1. CsH₂I (space group Pmmn, no. 59), +2.4% biaxial strain in the (001) plane, other dimensions held: HISS calculated band gap 5.78 eV
2. ZnTe (space group P6422), -2.4% biaxial strain in the (11-20) plane: WC energy relative to the unstrained cell 10.61 meV/atom, mean in-plane stress, positive in tension -2.863 GPa
3. Ba₂BiO₆Os (space group R3̄, no. 148), at 3 GPa: AM05 (remark: not the ground state) largest spin moment on one atom 1.966 μB
4. ordered Ba₀.₅Sr₀.₅W₀.₅Mo₀.₅O₄ (space group I4̄, no. 82): HSE06+BSE binding energy of the lowest direct exciton 2.054 eV, energy of the lowest bright exciton 4.646 eV, refractive index at 589 nm with excitons 1.938
5. ordered SnS₁.₅Se₀.₅ (space group P3̄m1, no. 164): rVV10 (remark: without LO-TO splitting) top optical phonon 297 cm-1
6. CuZnGaSe3 (space group Cm): PET-MAD-S 1.6 (machine-learned potential) mean lattice thermal conductivity at 300 K 6.713 W/(m K), mean lattice thermal conductivity at 300 K with a single isotope of each element 6.796 W/(m K)
7. GeSi₉Sn₂ (space group P3m1, no. 156), +2.4% uniaxial strain along [0001], other dimensions held: SevenNet-l3i5 (machine-learned potential) (remark: without LO-TO splitting) top optical phonon 426 cm-1
8. Na₂NiO₂Se₂Sr₂ (space group I4/mmm, no. 139): PET-OMat-S (machine-learned potential) bulk modulus 55 GPa
9. Br₅ClGeRbSc (space group P1, no. 1): r2SCAN mean electronic relative permittivity 3.415, long-wavelength refractive index (mean over directions) 1.848
10. SSeSn₆Te₄ (space group P3m1, no. 156), on the lattice of Ge6SSeTe4: vdW-DF-cx (remark: doubtful) density of states within about 0.4 eV of the Fermi level 0.170 states/eV per atom
11. CdIn₄P₄S (space group R3m, no. 160): PET-OMAD-S (machine-learned potential) volume 25.3 Å³/atom
12. B₂NP (space group P4̄m2, no. 115), -1.2% biaxial strain in the (110) plane: r2SCAN lowest optical phonon at the zone centre (negative if imaginary) 270.9 cm⁻¹, mean lattice thermal conductivity at 300 K 96.77 W/(m K), lattice thermal conductivity across the c axis at 300 K 105.1 W/(m K), lattice thermal conductivity along the c axis at 300 K 80.06 W/(m K), mean lattice thermal conductivity at 300 K with a single isotope of each element 102.8 W/(m K)
13. Li₂O (space group Pnma, no. 62), +1% uniaxial strain along [010], other dimensions held: r2SCAN+D4 calculated band gap 6.55 eV; vs measured: unstrained Li2O (Fm-3m): band gap = 8.0 eV (single crystal)
14. GaTl₂Zr (space group I4/mmm, no. 139): PBEsol energy of formation -0.11 eV/atom
15. HgI3 (space group C2): DD-r2SCANH calculated band gap 2.95 eV
16. LaCu3B (space group Pm-3m), on the lattice of LaRh3B: BLYP density of states within about 0.2 eV of the Fermi level 0.575 states/eV per atom
17. Au₄PdSn (space group P1̄, no. 2): SevenNet-l3i5 (machine-learned potential) highest zone-centre vibration of the computed cell 127.0 cm⁻¹
18. ordered In₀.₂₅Al₀.₇₅Sb (space group I4/mmm, no. 139): r2SCAN density 5.717 g/cm³, mean distance to the nearest neighbour 2.869 Å, lattice constant a 5.830 Å, lattice constant c 11.67 Å, mean distance from the Sb site to its 6 nearest neighbours 2.917 Å
19. Fe₂NiPt (space group R3̄m, no. 166): MACE-MPA-0 (machine-learned potential) energy of formation -0.01 eV/atom
20. H₂INa (space group P2₁/m, no. 11): PBEsol+D3 volume 21.7 Å³/atom
21. ordered YSc₀.₅Ga₀.₅N₂ (space group Pmmm, no. 47), on the lattice of Y2ScInN4: HSE06 lowest optical phonon at the zone centre (negative if imaginary) -236.8 cm⁻¹
22. BiIn₂Sb (space group P4̄m2, no. 115): r2SCAN (remark: without LO-TO splitting) top optical phonon 166 cm-1
23. AgRu₃Si₄Yb₂ (space group C222, no. 21): PET-OMat-S (machine-learned potential) energy of formation -0.70 eV/atom
24. Ag₃In₂Ni (space group Pm, no. 6): PBEsol lattice constant a 3.123 Å, lattice constant b 4.556 Å, lattice constant c 7.331 Å, density 9.976 g/cm³, mean distance to the nearest neighbour 2.778 Å, mean distance from Ni to its 12 nearest neighbours 2.858 Å
25. ordered BaSi₀.₂₅Ge₀.₇₅O₃ (space group P1, no. 1): PBEsol mean electronic relative permittivity 3.274, long-wavelength refractive index (mean over directions) 1.809
26. FLaSe (space group R3̄m, no. 166), on the lattice of LaSF: LDA calculated band gap 2.32 eV; vs measured: unstrained FLaSe (P4/nmm): band gap = 2.3 eV (powder, diffuse reflectance)
27. In₃MgSr₂ (space group Cm, no. 8): HSE06 (remark: doubtful: it includes the strain energy of another functional's geometry) energy of formation -0.45 eV/atom
28. half-Heusler ZrCoSb (space group F-43m): r2SCAN highest zone-centre vibration of the computed cell 233.0 cm⁻¹
29. AgSe₂Tl (space group R3̄m, no. 166), -1.2% biaxial strain in the (11-20) plane: mBEEF volume 23.2 Å³/atom; vs measured: unstrained AgSe2Tl (P-31m): volume = 28.01 Å³/atom (diffraction)
30. Ba₃CaFe₂O₉ (space group P3̄m1, no. 164): MACE-MPA-0 (machine-learned potential) (remark: not the ground state) shear modulus (Hill average) 43.89 GPa, Young's modulus (Hill average) 113.1 GPa, elastic constant C11 159.0 GPa, elastic constant C12 64.41 GPa, elastic constant C13 55.01 GPa, elastic constant C33 138.5 GPa
31. CoNNi₂Pd (space group P4/mmm, no. 123): PBEsol (remark: not the ground state) energy of formation -0.03 eV/atom
32. GaAlAsSb (space group R3m): r2SCAN volume 26.1 Å³/atom